When Ti2InC (P63/mmc) is measured, the bulk modulus is 148 GPa (MAX phase).
Task: estimate the SCAN result for Ti2InC MAX phase.
Answer: bulk modulus 142 GPa

In experiments on SrAl2O4 (P21), a = 8.447, b = 8.816, c = 5.163 Å (diffraction, on the paper's own axes).
Task: estimate the rVV10 result for SrAl2O4 (space group P21).
Answer: lattice constant a 5.221 Å, lattice constant b 8.888 Å, lattice constant c 8.491 Å and cell angle β 93.54 degrees

Task: estimate the B3LYP result for cubic Ag7AsS6 (space group P213) (on the r2SCAN structure).
Answer: calculated least direct gap 1.81 eV

In experiments on Ce3Al (P63/mmc), the formation enthalpy is -22 kcal/mol (298 K).
Q: What does revPBE give for α-Ce3Al?
A: The formation energy is -0.17 eV per atom.

Measurements on CuBr (F-43m) find a bulk modulus of 39 GPa (zincblende).
Task: estimate the BLYP result for γ-CuBr (space group F-43m).
Answer: bulk modulus 35 GPa

In the lab, Ta2AlC (P63/mmc) shows a shear modulus of 121 GPa (211 MAX phase), a Young's modulus of 292 GPa (211 MAX phase) and a Poisson's ratio of 0.2 (211 MAX phase).
Task: estimate the rev-vdW-DF2 result for Ta2AlC MAX phase (space group P63/mmc).
Answer: isotropic shear modulus 125 GPa, isotropic Young's modulus 310 GPa, isotropic Poisson's ratio 0.241, elastic constant C11 345 GPa, elastic constant C12 119 GPa and elastic constant C13 133 GPa

Q: What does PBE+D3 give for monoclinic potassium lead chloride (space group P21/c) (remark: it relaxed far from the starting structure)?
A: The lattice constant a is 8.837 Å, the lattice constant b is 7.911 Å, the lattice constant c is 12.524 Å and the cell angle β is 90.01 degrees.

Q: What does revPBE give for orthorhombic chromium(II) orthosilicate (space group Fddd)?
A: The formation energy is -1.84 eV per atom.

Q: What does r2SCAN meta-GGA give for α-pentatantalum trisilicide?
A: The cohesive energy is 7.35 eV per atom.

Q: What does r²SCAN, corrected for spin-orbit coupling give for orthorhombic VAu2 (space group Cmcm)?
A: The formation energy is -0.19 eV per atom.

In experiments on RuP4 (P-1), a = 4.713 Å (diffraction, on the paper's own axes).
Task: estimate the AM05 result for β-ruthenium tetraphosphide (space group P-1).
Answer: lattice constant a 4.687 Å, lattice constant b 7.120 Å, lattice constant c 7.493 Å, cell angle α 111.26 degrees, cell angle β 90.36 degrees and cell angle γ 100.37 degrees

Q: What does SCAN give for rock-salt LaS (space group Fm-3m)?
A: The isotropic shear modulus is 42.3 GPa, the isotropic Young's modulus is 109 GPa, the isotropic Poisson's ratio is 0.289, the elastic constant C11 is 202 GPa, the elastic constant C12 is 27.9 GPa and the elastic constant C13 is 27.9 GPa.

As measured, K3Cr2P3S12 (P21/c) has a volume of 25.68 Å³/atom (diffraction).
Task: estimate the HSE06+D3 result for K3Cr2P3S12 (space group P21/c) (remark: it relaxed far from the starting structure).
Answer: volume 24.4 Å³ per atom

Task: estimate the B3LYP result for HT-lithium cobalt oxide.
Answer: calculated least direct gap 4.41 eV

Q: What does optB86b-vdW give for orthorhombic Cd4P2I3 (space group Pbca)?
A: The calculated least direct gap is 1.49 eV.

In experiments on SrCO3 (Pnma), the shear modulus is 31 GPa (Brillouin scattering).
Task: estimate the BLYP result for strontianite (strontium carbonate) (space group Pnma).
Answer: isotropic shear modulus 27.5 GPa, isotropic Young's modulus 70.5 GPa, isotropic Poisson's ratio 0.281, elastic constant C11 70.7 GPa, elastic constant C12 27.0 GPa and elastic constant C13 34.1 GPa

Task: estimate the rVV10 result for spinel mercury indium sulfide.
Answer: formation energy -0.48 eV per atom

Q: What does optB88-vdW give for Ru2VGe (space group Fm-3m)?
A: The net magnetic moment is 0.25 μB per atom.

In the lab, AgBr (Fm-3m) shows a bulk modulus of 40.5 GPa (rock salt, single crystal, 300 K, adiabatic, from single-crystal elastic constants, ultrasonic pulse).
Task: estimate the r²SCAN0 result for rock-salt AgBr (space group Fm-3m).
Answer: bulk modulus 44 GPa

Task: estimate the r²SCAN0 result for stibnite antimony trisulfide (space group Pnma) (remark: the highest polar mode's).
Answer: TO phonon at Γ 372 cm⁻¹

As measured, CsIO3 (R3m) has a band gap of 4.2 eV (powder).
Q: What does G₀W₀@r²SCAN give for CsIO3 (space group R3m) (on the r2SCAN structure)?
A: The calculated band gap is 5.50 eV.

Measurements on AgCl (Fm-3m) find a Debye temperature of 183 K (298 K, calorimetric, room temperature fit).
Task: estimate the HSEsol result for rock-salt silver chloride.
Answer: Debye temperature 158 K

As measured, Cs2HgSn3S8 (P212121) has a volume of 30.25 Å³/atom (293 K, diffraction).
Q: What does HSE06 hybrid DFT give for orthorhombic Cs2HgSn3S8 (space group P212121)?
A: The volume is 34.1 Å³ per atom.

When CuSbS2 (Pnma) is measured, a = 6.018, b = 3.796, c = 14.495 Å (diffraction, on the paper's own axes).
Q: What does r²SCAN+D4 give for chalcostibite CuSbS2 (space group Pnma)?
A: The lattice constant a is 6.047 Å, the lattice constant b is 3.773 Å and the lattice constant c is 14.423 Å.

In the lab, SnTe (Fm-3m) shows a shear modulus of 20.8 GPa (isotropic average of measured elastic constants), a Young's modulus of 51.2 GPa (ultrasonic pulse echo), a Poisson's ratio of 0.267 (isotropic average of measured elastic constants), a C11 of 109.3 GPa (298 K) and a C12 of 2.1 GPa (298 K).
Task: estimate the DFT-LDA result for rock-salt tin telluride (space group Fm-3m).
Answer: isotropic shear modulus 32.3 GPa, isotropic Young's modulus 80.0 GPa, isotropic Poisson's ratio 0.238, elastic constant C11 146 GPa, elastic constant C12 3.5 GPa and elastic constant C13 3.5 GPa

Q: What does r²SCAN0 give for cubic cesium hexabromostannate?
A: The calculated band gap is 3.60 eV.

In the lab, NbPt3 (P21/m) shows b = 5.537 Å (on the paper's own axes).
Q: What does BEEF-vdW give for β-NbPt3?
A: The lattice constant a is 4.951 Å, the lattice constant b is 5.628 Å, the lattice constant c is 9.438 Å and the cell angle β is 100.62 degrees.

In the lab, YNi (Pnma) shows a = 7.156, b = 4.124, c = 5.515 Å (diffraction, on the paper's own axes).
Q: What does vdW-DF3-opt2 give for FeB-type YNi (space group Pnma)?
A: The lattice constant a is 7.004 Å, the lattice constant b is 4.157 Å and the lattice constant c is 5.389 Å.

Experiment gives VNi3 (I4/mmm) a = 3.54, c = 7.22 Å (D0_22).
Task: estimate the B3LYP result for D022 VNi3.
Answer: lattice constant a 3.521 Å and lattice constant c 7.222 Å

Task: estimate the rev-vdW-DF2 result for chalcopyrite AgFeSe2.
Answer: spin moment of Fe 3.02 μB

In experiments on V3Si (Pm-3n), the formation enthalpy is -154.9 kJ/mol (cubic).
Task: estimate the PET-OMATPES (a learned potential that was trained on r²SCAN), at its own relaxed structure and not DFT's result for A15 trivanadium silicide.
Answer: formation energy -0.51 eV per atom

Experimentally, Ca4Al6WO16 (I-43m) has a volume of 14.85 Å³/atom (diffraction).
Task: estimate the HSEsol result for sodalite-type Ca4Al6WO16 (space group I-43m).
Answer: volume 15.0 Å³ per atom